| crystal | symmetry | case | functional | mean atomic volume [Å³/atom] | experimental value |
|---|---|---|---|---|---|
| fluorite-type CoSi2 | Fm-3m | +2% biaxial strain in the (111) plane | DFT (PBEsol) | 13 | unstrained CoSi2 (Fm-3m): volume = 12.87 Å³/atom (diffraction) |
| TaNb2Cr2Mo | Cmmm | +2.4% isotropic strain within the (010) plane | DFT (PBEsol) | 15 | - |
| Ta3Nb2N5 | P-6m2 | - | DFT (PBEsol) | 11 | - |
| MgGeAs2 | Pna2_1 | - | HISS | 24 | - |
| CaTiCu2Ge | I-4m2 | - | DFT (PBEsol) | 17 | - |
| TiZrCGe | P-6m2 | - | DFT (r2SCAN) | 15 | - |
| CaAg2SiSTe3 | Cm | - | DFT (PBEsol) | 28 | - |
| ZnO | P4_2/mmc | - | LDA+U | 11 | ZnO (P63mc): volume = 11.80 Å³/atom (diffraction) |
| Ta4AlGe | I422 | - | DFT (PBEsol) | 17 | - |
| Ti3AuN | Pm-3m | +3% isotropic strain within the (001) plane | hybrid DFT (HSE06) | 14 | - |
| In2Ga2AlAs5 | Imm2 | - | MACE-MPA-0+D3(BJ) (machine-learned potential) | 25 | - |
| MgZnTe2 | P-4m2 | +2.4% strain applied along the [001] axis | DFT (r2SCAN) | 31 | - |
| In4Al4NAs7 | R3m | at 1 GPa | HISS | 23 | - |
| Sc3GaN4 | I4/mmm | - | hybrid DFT (HSE06) | 11 | - |
| YPd2Ga | P63/mmc | at 9 GPa | hybrid DFT (HSE06) | 17 | - |
| HfPt5 | Cmmm | - | DFT (PBEsol) | 16 | - |
| Sc2AsTe | C2/m | - | PET-MAD-S 1.6 (machine-learned potential) | 23 | - |
| fluorite-type SrCl2 | - | - | vdW-DF2 | 30 | volume = 28.30 Å³/atom (diffraction) |
| ScHfIrAg | F-43m | - | hybrid DFT (HSE06) | 18 | - |
| Ga3NPSb | P3m1 | under 8 GPa | DFT (r2SCAN) | 18 | - |
| RbBaSb | P63/mmc | - | DFT (PBEsol) | 39 | - |
| In2BNP2 | Cm | - | DFT (LDA) | 17 | - |
| SnPb3S8 | R-3 | - | r2SCAN+rVV10 | 27 | - |
| YTaN2 | P6_3/mmc | - | DFT (r2SCAN) | 12 | - |